PtNiTe2 in R3m, No. 160, -0.8% biaxial strain in the (0001) plane; DFT-PBEsol; atomic volume 21 Å³/atom
cubic CaF2, +2.4% biaxial strain in the (001) plane; rev-vdW-DF2; atomic volume 14 Å³/atom; vs measured: unstrained CaF2 (Fm-3m): volume 13.59 Å³/atom (298 K, diffraction)
ZrSi2 in Fddd, No. 70; PET-OMat-S (machine-learned potential); atomic volume 17 Å³/atom; vs measured: ZrSi2 (Cmcm): volume 16.79 Å³/atom (diffraction)
nickeline (NiAs) in P63/mmc, +2% biaxial strain in the (10-10) plane; DFT-PBE; atomic volume 15 Å³/atom; vs measured: unstrained NiAs (P63/mmc): volume 14.07 Å³/atom (diffraction)
TiMo3N4 in P2/m, -2.4% biaxial strain in the (100) plane; DFT-r2SCAN; atomic volume 10 Å³/atom
SrHfRu6Si4 in P6/mmm, No. 191; DFT-PBEsol; atomic volume 16 Å³/atom
KYS2 in R-3m, No. 166; DFT-PBE; atomic volume 26 Å³/atom; vs measured: volume 25.54 Å³/atom (293 K, diffraction)
ordered TlGaS0.5Se1.5 in P3m1, No. 156; PBE+D3(BJ); atomic volume 27 Å³/atom